{"compound": "trigonal PdRu₆Sn₄", "space_group": "No. 156", "method": "GGA-PBEsol", "formation energy [eV per atom]": 0.1}
{"compound": "rhombohedral C₃I₃N₃", "space_group": "No. 167", "system": "3 GPa", "method": "HSE06+D3", "lattice constant a [Å]": 7.625, "lattice constant c [Å]": 20.57, "density [g/cm³]": 4.412, "mean distance to the nearest neighbour [Å]": 1.573, "shortest distance from C to its first shell of neighbours [Å]": 1.326, "longest distance from C to its first shell of neighbours [Å]": 1.326}
{"compound": "Rh", "space_group": "Fm-3m", "system": "+1.2% uniaxial strain along [111]", "method": "MEAM (force field)", "volume [Å³ per atom]": 14, "measured": "unstrained Rh (Fm-3m): volume = 13.75 Å³/atom (diffraction)"}
{"compound": "Ru12Al2Ge", "space_group": "I4/m", "method": "GGA-PBEsol", "formation energy [eV per atom]": 0.0}
{"compound": "orthorhombic Ca₈BiSbTe₄Br₂", "space_group": "No. 21", "method": "HSE", "calculated band gap [eV]": 1.2}
{"compound": "monoclinic LaInCuTeSe₂", "space_group": "No. 6", "method": "PET-OMAD-S (machine-learned potential)", "volume [Å³ per atom]": 27}
{"compound": "monoclinic NiAgIr₃", "space_group": "No. 8", "method": "GGA-PBEsol", "density of states within about 0.2 eV of the Fermi level [states/eV per atom]": 1.254}
{"compound": "rhombohedral Cu₂S₃", "space_group": "No. 166", "method": "r²SCAN+D3(BJ)", "volume [Å³ per atom]": 15}